{"formula": "tetragonal S4SiSn", "sg": "I-4", "xc": "PET-OMAD-S (machine-learned potential)", "volume [Å³/atom]": 24.8}
{"formula": "trigonal C8HfSi7", "sg": "P3m1", "xc": "DFT (LDA)", "volume [Å³/atom]": 10.8}
{"formula": "SrHfO3", "sg": "P4mm", "xc": "CHGNet 0.3.0 (machine-learned potential)", "remark": "doubtful", "volume [Å³/atom]": 14.2}
{"formula": "monoclinic Ge3Ni2Pt2Si", "sg": "Pm", "xc": "DFT-PBEsol", "volume [Å³/atom]": 14.4}
{"formula": "orthorhombic GeO4Si", "sg": "Cmmm", "xc": "PET-OMat-S+D3(BJ) (machine-learned potential)", "volume [Å³/atom]": 8.7}
{"formula": "trigonal AgF2HLi2", "sg": "P-3m1", "case": "(0001) plane strained biaxially by -0.75%", "xc": "PBE+D3(BJ)", "volume [Å³/atom]": 10.0}
{"formula": "rhombohedral Al2AsP", "sg": "R3m", "xc": "GFN1-xTB (tight binding)", "volume [Å³/atom]": 21.4}
{"formula": "cubic Nb3Ga intermetallic", "sg": "Pm-3m", "xc": "DFT-PBE", "volume [Å³/atom]": 17.3, "experiment": "Nb3Ga (Pm-3n): volume = 17.21 Å³/atom (diffraction)"}
{"formula": "Cu2CdSnO4", "sg": "P-3m1", "case": "+2.4% biaxial strain in the (0001) plane", "xc": "PET-OMat-S (machine-learned potential)", "volume [Å³/atom]": 15.6}
{"formula": "MgNiTi2O6", "sg": "R3", "case": "at 5 GPa", "xc": "rigid-ion Morse (force field)", "volume [Å³/atom]": 10.2}
{"formula": "rhombohedral scandium gallium aluminum oxide (ScGa2AlO6)", "sg": "R3", "xc": "DFT (LDA)", "volume [Å³/atom]": 9.6}
{"formula": "Bi8Se3Te", "sg": "P3m1", "xc": "GFN1-xTB (tight binding)", "remark": "doubtful: it relaxed to a cell whose proportions differ from the given one's by over 8%", "volume [Å³/atom]": 29.2}
{"formula": "rock-salt CdO", "xc": "DFT (LDA)", "volume [Å³/atom]": 12.6, "experiment": "volume = 12.94 Å³/atom (diffraction)"}
{"formula": "rhombohedral lithium calcium cadmium germanide (Li4CaCdGe2)", "sg": "R-3m", "case": "(0001) plane strained biaxially by -1%", "xc": "SevenNet-0 (machine-learned potential)", "volume [Å³/atom]": 17.7}
{"formula": "rock-salt TaC", "sg": "Fm-3m", "case": "+2% uniaxial strain along [111]", "xc": "rev-vdW-DF2", "volume [Å³/atom]": 11.2, "experiment": "unstrained TaC (Fm-3m): volume = 11.04 Å³/atom (diffraction)"}
{"formula": "rhombohedral C2HfSi", "sg": "R3m", "case": "(0001) plane strained biaxially by -2%", "xc": "DFT-PBEsol", "volume [Å³/atom]": 12.6}